{"formula": "TiAs", "sg": "P63/mmc", "xc": "r²SCAN", "magnetic moment [μ_B/atom]": 0.0}
{"formula": "DyIr3B2", "sg": "P6/mmm", "xc": "r²SCAN", "enthalpy of formation [eV per atom]": -0.8}
{"formula": "cristobalite-like BPO4", "experimental value": "density 2.802 g/cm³ (high-cristobalite type, X-ray density)", "xc": "r²SCAN", "volumetric mass density [g/cm3]": 2.79, "formation energy ΔEcp relative to the most competing phases [meV atom⁻¹]": -185, "cohesive energy Ec [eV per atom]": 5.97}
{"formula": "NbPSe", "sg": "Immm", "xc": "GGA-PBE", "enthalpy of formation [eV per atom]": -0.7}
{"formula": "Lu3Si5–Si junction with doping density N = 3 × 10²⁰ cm⁻³", "xc": "PBEsol interface lineup with HSE06 bulk band edges including spin-orbit coupling", "n-type barrier height φBn [eV]": 0.331}
{"formula": "SiC: 4H-SiC with 1 B and 1 N added, and 1 C removed, structure 4008c5", "xc": "PBEsol", "energy referenced to the starting point [eV]": -2.17}
{"formula": "MAX-phase Ti2GaC", "xc": "r²SCAN", "magnetic moment [μ_B/atom]": 0.0}
{"formula": "rock-salt NiH(100)", "case": "spin polarization neglected", "xc": "r2SCAN+rVV10", "surface energy σ [J m⁻²]": 1.7}
{"formula": "RbY(SeO3)Cl2", "sg": "P-1", "xc": "r²SCAN", "magnetic moment [μ_B/atom]": 0.0}
{"formula": "BaCu2O2", "sg": "I41/amd", "xc": "r²SCAN", "enthalpy of formation [eV per atom]": -1.5}
{"formula": "Y7S8(100)", "sg": "Fm-3m", "xc": "r2SCAN+rVV10", "surface energy σ [J m⁻²]": 0.8}
{"formula": "CaHPO4", "sg": "Cc", "experimental value": "CaHPO4 (P1): volume 11.05 Å³/atom (diffraction)", "xc": "r²SCAN", "mean atomic volume [Å³/atom]": 11}